Simulation summary

* L12 TiPd3: PBE volume 15.1 Å³/atom [experiment: volume 13.94 Å³/atom (diffraction)]